First-principles data

* PbGe2C (P3m1), (0001)-plane biaxial strain: -1%: rev-vdW-DF2 a 3.210 angstrom, c lattice constant 8.913 angstrom, density ρ 7.609 g cm⁻³, mean nearest-neighbour distance 2.207 angstrom, shortest center-to-vertex distance in the Pb coordination polyhedron 2.888 angstrom, longest Pb bond length in the first coordination shell 3.210 angstrom
* Sc5In2GaN8 (Cm), +0.75% uniaxial strain along [100]: PBEsol a 21.02 angstrom, b-axis length 3.176 angstrom, c lattice constant 5.493 angstrom, density ρ 5.792 g cm⁻³, mean nearest-neighbour distance 2.216 angstrom, shortest center-to-vertex distance in the N coordination polyhedron 2.164 angstrom
* α-V2O5 (Pmmn): PBEsol a 3.540 angstrom, b-axis length 11.53 angstrom, c lattice constant 4.336 angstrom, density ρ 3.412 g cm⁻³, mean nearest-neighbour distance 1.692 angstrom, shortest center-to-vertex distance in the O coordination polyhedron 1.583 angstrom [observed: a = 11.493, b = 3.562, c = 4.369 Å (powder X-ray diffraction, on the paper's own axes), density 3.35 g/cm³ (orthorhombic, theoretical density)]
* La2YLuO6 (Pm): PBE a 5.960 angstrom, b-axis length 3.784 angstrom, c lattice constant 6.652 angstrom, density ρ 7.060 g cm⁻³, mean nearest-neighbour distance 2.276 angstrom, lattice parameter β (conventional cell) 90.73 °
* PbSi9 (C2): PBEsol a 8.890 angstrom, b-axis length 6.988 angstrom, c lattice constant 5.341 angstrom, density ρ 4.613 g cm⁻³, mean nearest-neighbour distance 2.507 angstrom, lattice parameter β (conventional cell) 93.52 °
* TaTeSe, two-dimensional structure, uniaxial strain of +1.6% in the sheet plane, transverse to the shortest primitive vector: r2SCAN a 3.566 angstrom, b-axis length 6.293 angstrom, mean nearest-neighbour distance 2.666 angstrom, vertical height h between the lowest and highest atoms 3.797 angstrom, shortest center-to-vertex distance in the Ta coordination polyhedron 2.594 angstrom, longest Ta bond length in the first coordination shell 2.827 angstrom
* GeSb2SeTe3, two-dimensional structure: PBEsol a 4.128 angstrom, mean nearest-neighbour distance 2.899 angstrom, vertical height h between the lowest and highest atoms 10.84 angstrom
* ordered CdSe0.5Te0.5 (R3m), (0001)-plane biaxial strain: -1.5%: PBE a 4.468 angstrom, c lattice constant 44.92 angstrom, density ρ 5.534 g cm⁻³, mean nearest-neighbour distance 2.734 angstrom, shortest center-to-vertex distance in the Cd coordination polyhedron 2.676 angstrom, longest Cd bond length in the first coordination shell 2.857 angstrom
* In3GaTe2Se2 (F222), (010)-plane biaxial strain: +1.5%: PBE a 7.160 angstrom, b-axis length 11.58 angstrom, c lattice constant 11.98 angstrom, density ρ 5.532 g cm⁻³, mean nearest-neighbour distance 2.919 angstrom, shortest center-to-vertex distance in the In coordination polyhedron 2.657 angstrom
* Li3Al2GaO6 (C2/m): PBEsol a 4.923 angstrom, b-axis length 8.526 angstrom, c lattice constant 5.035 angstrom, density ρ 3.998 g cm⁻³, mean nearest-neighbour distance 1.966 angstrom, lattice parameter β (conventional cell) 109.0 °
* CaNi6As4 (P-6m2): PBE a 6.878 angstrom, c lattice constant 3.752 angstrom
* GeBiSbSe4 (I-4m2): PBEsol a 5.713 angstrom, c lattice constant 11.17 angstrom, density ρ 6.550 g cm⁻³, mean nearest-neighbour distance 2.810 angstrom
* Pd2TeSeS2 (P21), pressure: 6 GPa: rVV10 a 6.189 angstrom, b-axis length 6.115 angstrom, c lattice constant 6.214 angstrom, density ρ 6.828 g cm⁻³, mean nearest-neighbour distance 2.413 angstrom, shortest center-to-vertex distance in the S coordination polyhedron 2.280 angstrom
* Fe3Sn (P63/mmc), ferromagnetic (0001) sheets with alternating magnetization: PBEsol a 5.262 angstrom, density ρ 9.063 g cm⁻³, mean nearest-neighbour distance 2.483 angstrom [observed: Fe3Sn (D0_19, P63/mmc): a = 5.46, c = 4.36 Å (phase stable 760-900 C)]
* rock-salt ZrC (Fm-3m): PBEsol a 4.672 angstrom, density ρ 6.725 g cm⁻³, mean nearest-neighbour distance 2.336 angstrom [observed: a = 4.7 Å, density 6.66 g/cm³ (face-centred cubic, theoretical density)]
* beta-Ta (P42/mnm): PBEsol a 10.13 angstrom, c lattice constant 5.286 angstrom, density ρ 16.63 g cm⁻³, mean nearest-neighbour distance 2.705 angstrom, minimum distance from Ta to any other atom 2.635 angstrom [observed: a = 10.194, c = 5.313 Å (tetragonal beta-uranium type, X-ray diffraction), density 16.326 g/cm³ (β)]